First-principles data

SnGe3 [P-4m2], +1% biaxial strain in the (110) plane
functional: PBE
mean density of states in a window of roughly ±0.2 eV centred on E_F: 0.068 states/eV per atom
elastic strain energy: 1.701 meV per atom
direction-averaged in-plane stress σ_ip (positive for tension): 0.863 GPa

TiRu2Cu [P4/mmm], on the lattice of TiRu2Al
functional: PBE
mean density of states in a window of roughly ±0.2 eV centred on E_F: 1.233 states/eV per atom
average Fermi velocity: 3.144 10⁵ m/s

cubic NiO
functional: PBE
remark: not the ground state; doubtful
mean density of states in a window of roughly ±0.2 eV centred on E_F: 0.707 states/eV per atom
average Fermi velocity: 3.105 10⁵ m/s
spin polarization near the Fermi level: -3.27 %
maximum atom-resolved spin moment: 1.318 Bohr magnetons
observed: ordered moment 1.9 μB (rhombohedrally distorted rocksalt, antiferromagnetic, for Ni, 7.7 K, neutron powder diffraction)

purple plague (Al₂Au)
functional: LDA (VWN)
mean density of states in a window of roughly ±0.2 eV centred on E_F: 0.307 states/eV per atom
average Fermi velocity: 10.90 10⁵ m/s

LuPb2AsSe6 [P4/mmm]
functional: revTPSS
mean density of states in a window of roughly ±0.2 eV centred on E_F: 0.676 states/eV per atom

cubic CTa, at 5 GPa
functional: PBE
mean density of states in a window of roughly ±0.2 eV centred on E_F: 0.316 states/eV per atom
average Fermi velocity: 9.597 10⁵ m/s
free-carrier plasma energy averaged over all directions: 8.274 eV
(ρλ)_avg over directions: 6.979 10⁻¹⁶ Ω m²
observed: CTa (Fm-3m) at ambient pressure: plasma energy 7.9 eV (fit to optical phase data)

Ag₆InSn [Pmm2]
functional: LDA
mean density of states in a window of roughly ±0.2 eV centred on E_F: 0.315 states/eV per atom

SeTeZr, sheet, +1% biaxial strain in its plane
functional: PBEsol
remark: doubtful
mean density of states in a window of roughly ±0.2 eV centred on E_F: 0.188 states/eV per atom

Se₄TiW, sheet
functional: optB88-vdW
mean density of states in a window of roughly ±0.2 eV centred on E_F: 0.510 states/eV per atom

B₂CNi₂Y [I4/mmm], -2% biaxial strain in the (001) plane
functional: r2SCAN
mean density of states in a window of roughly ±0.2 eV centred on E_F: 0.483 states/eV per atom

Sr2PbNbO6 [P4/mmm]
functional: PBE
mean density of states in a window of roughly ±0.2 eV centred on E_F: 0.059 states/eV per atom

Zr3TaAl2C2 [P3m1], -0.75% uniaxial strain along [0001]
functional: LAK
mean density of states in a window of roughly ±0.2 eV centred on E_F: 0.335 states/eV per atom

AgInTi₂ [P4mm]
functional: PBE
mean density of states in a window of roughly ±0.2 eV centred on E_F: 0.990 states/eV per atom
average Fermi velocity: 2.584 10⁵ m/s

rock-salt CrN [Fm-3m]
functional: r2SCAN
remark: not the ground state; doubtful: the average over energy may be far from the value at the Fermi level itself, and can even change the other way
mean density of states in a window of roughly ±0.2 eV centred on E_F: 0.369 states/eV per atom

Co₄MnNi₃ [P4̄m2], +3% biaxial strain in the (100) plane
functional: PBEsol
mean density of states in a window of roughly ±0.2 eV centred on E_F: 0.984 states/eV per atom
spin polarization near the Fermi level: -44.15 %
maximum atom-resolved spin moment: 3.106 Bohr magnetons
direction-averaged in-plane stress σ_ip (positive for tension): 6.550 GPa

NbS₂Se₂W, sheet, -0.8% biaxial strain in its plane
functional: GFN1-xTB (tight binding)
mean density of states in a window of roughly ±0.2 eV centred on E_F: 0.726 states/eV per atom
elastic strain energy: 0.915 meV per atom
average in-plane stress (tensile positive): -0.768 N/m